{"formula": "gallium(III) sulfide(110) surface", "sg": "Imm2", "case": "13.7-Å-thick slab", "xc": "HSE06 hybrid DFT", "computed band gap [eV]": 3.50, "experiment": "bulk Ga2S3 (α): optical gap 3.42 eV (77 K)"}
{"formula": "S3 Se1 Sn2", "sg": "Pm", "case": "free-standing 2D crystal, thickness of 2 layers", "xc": "HSE06@PBE", "computed band gap [eV]": 1.68}
{"formula": "rock-salt cesium chloride(001) surface", "case": "3.5-Å-thick slab", "xc": "HSE06@PBE", "computed band gap [eV]": 5.61, "experiment": "bulk CsCl (Pm-3m): band gap 8.3 eV"}
{"formula": "B4 N3 P1", "sg": "P4̄3m", "xc": "GW (G₀W₀@PBE)", "computed band gap [eV]": 2.90}
{"formula": "zinc-blende beryllium sulfide", "sg": "F4̄3m", "xc": "GLLB-SC", "computed band gap [eV]": 5.01, "experiment": "band gap 5.5 eV"}
{"formula": "Ga2SeS", "sg": "R3m", "case": "sheet, 1 layer", "xc": "r2SCAN+D3(BJ)", "computed band gap [eV]": 2.70}
{"formula": "SrH2", "sg": "Fm-3m", "case": "(110) surface, 10.4 Å film", "xc": "DFT-LDA", "computed band gap [eV]": 1.06}
{"formula": "Ru1 Se1 Te1", "sg": "Pmn2₁", "xc": "optB86b-vdW", "computed band gap [eV]": 0.43}
{"formula": "Co3Ir", "sg": "Pm-3m", "xc": "r2SCAN meta-GGA", "computed band gap [eV]": 0.00}
{"formula": "Al4 Cu1 Pt1(101) surface", "sg": "P4/mmm", "case": "13.4-Å-thick slab", "xc": "DFT (PBEsol)", "computed band gap [eV]": 0.00}
{"formula": "As1 Ga2 P1", "sg": "C2/m", "xc": "HSE06@PBE", "computed band gap [eV]": 1.04, "experiment": "As1 Ga2 P1 (alloy, F-43m): band gap 2.0 eV (300 K)"}
{"formula": "In1 N1 P1 Sc1(112̄0) surface", "sg": "R3m", "case": "3.8-Å-thick slab", "xc": "DFT (PBE)", "computed band gap [eV]": 1.92}
{"formula": "Cd5S4Se", "sg": "R3m", "case": "(11-20) surface, 4.2 Å film", "xc": "r2SCAN meta-GGA", "computed band gap [eV]": 2.44}
{"formula": "GeSb2Te4", "sg": "R3m", "xc": "HSE06 hybrid DFT", "remark": "doubtful: the step to a band edge, which was taken from another method's bands, may not hold here", "computed band gap [eV]": 0.34}
{"formula": "Hg2Zn3S4Se", "sg": "Imm2", "xc": "HSE06 hybrid DFT", "computed band gap [eV]": 1.56}
{"formula": "Cl2 I2 Tl2 Zn1", "sg": "P2₁", "xc": "PBE0", "computed band gap [eV]": 4.98}
{"formula": "IGZO(112̄0) surface", "sg": "R3m", "case": "8.2-Å-thick slab", "xc": "PBE0+D3(BJ)-ATM", "computed band gap [eV]": 3.85, "experiment": "bulk InGaZnO4 (R-3m): band gap 3.27 eV (powder, optical gap)"}
{"formula": "Mg1 S2(112̄0) surface", "sg": "R3̄m", "case": "21.9-Å-thick slab", "xc": "r2SCAN meta-GGA", "computed band gap [eV]": 1.39}
{"formula": "B1 aluminum nitride(001) surface", "case": "10.1-Å-thick slab", "xc": "DFT-LDA", "computed band gap [eV]": 3.46, "experiment": "bulk AlN (wurtzite, P63mc): band gap 5.9 eV (300 K)"}
{"formula": "Ag2 Cd1 Li1", "sg": "P4/mmm", "xc": "DFT (PBE)", "computed band gap [eV]": 0.00}
{"formula": "alpha-HGaO2", "sg": "Pnma", "xc": "DFT-LDA", "computed band gap [eV]": 3.51, "experiment": "HGaO2 (Pnma): band gap 5.27 eV (film)"}
{"formula": "C1 Mo1 Ti1(112̄0) surface", "sg": "P3m1", "case": "7.5-Å-thick slab", "xc": "DFT (PBEsol)", "computed band gap [eV]": 0.00}
{"formula": "Hg2 S2 Se1 Zn1", "sg": "P3m1", "xc": "PBE+D3(BJ)", "computed band gap [eV]": 0.00}
{"formula": "Cu1 Zn1(112̄0) surface", "sg": "R3̄m", "case": "7.9-Å-thick slab", "xc": "PBE+D3", "computed band gap [eV]": 0.00, "experiment": "bulk Cu1 Zn1 (Pm-3m): band gap 0 eV (metallic, no gap)"}